First-principles data

Calculations on EuTiGe3O9 (P-6c2) with PBE+U yield a mean atomic volume of 15 A^3/atom.
With revPBE, we obtain for epsilon-titanium hydride (I4/mmm) a mean atomic volume of 7 A^3/atom. As measured, it has a volume of 7.25 Å³/atom (diffraction).
Calculations on δ′-niobium nitride (P6_3/mmc) (started as NiAs type) with PBEsol yield a mean atomic volume of 11 A^3/atom. Experiment gives NbN (P63/mmc) a volume of 10.55 Å³/atom (diffraction).
Calculations on chalcopyrite copper gallium sulfide with PET-MAD-S 1.6 (machine-learned potential) yield a mean atomic volume of 19 A^3/atom. Experimentally, it has a volume of 18.72 Å³/atom (diffraction).